First-principles data

PBEsol predicts that 2H-Ag has a mean atomic volume of 16.7 Å³ per atom. When it is measured, the volume is 17.81 Å³/atom (diffraction).
SevenNet-l3i5 (machine-learned potential) gives MoReS6 in P4/m, No. 83 (at 6 GPa) a mean atomic volume of 20.2 Å³ per atom.
PET-OMat-S (machine-learned potential) gives cubic SrCoO3 a mean atomic volume of 11.5 Å³ per atom. As measured, it has a volume of 11.23 Å³/atom (diffraction).
PBE gives GaAlO3 in R-3, No. 148 (-1.6% biaxial strain in the (0001) plane) a mean atomic volume of 9.2 Å³ per atom.
PET-OMat-S (machine-learned potential) gives Te2SeO9 in P-3m1 (at 8 GPa) a mean atomic volume of 12.7 Å³ per atom.
PET-OMat-S (machine-learned potential) predicts that grattarolaite (Fe3PO7) in R3m, No. 160 (-0.75% biaxial strain in the (0001) plane) (remark: not the ground state) has a mean atomic volume of 12.0 Å³ per atom. Measurements on unstrained Fe3PO7 (R3m) find a volume of 11.54 Å³/atom (diffraction).
r²SCAN predicts that Pb2SSe in P4/nmm (-1.5% biaxial strain in the (001) plane) has a mean atomic volume of 27.4 Å³ per atom.
EAM (force field) gives AgNiCu2 in Cm, No. 8 a mean atomic volume of 13.3 Å³ per atom.
PBEsol gives ordered Zr0.125Hf0.875Si in Pmmm, No. 47 (at 8 GPa) a mean atomic volume of 16.1 Å³ per atom.
SevenNet-0 (machine-learned potential) predicts that WTaIrPt in Pmm2 (at 12 GPa) has a mean atomic volume of 15.3 Å³ per atom.
PBE predicts that VWCN in Pmm2, No. 25 has a mean atomic volume of 9.7 Å³ per atom.
PBE gives Ti4CN3 in R-3m, No. 166 (-3% biaxial strain in the (0001) plane) a mean atomic volume of 9.3 Å³ per atom.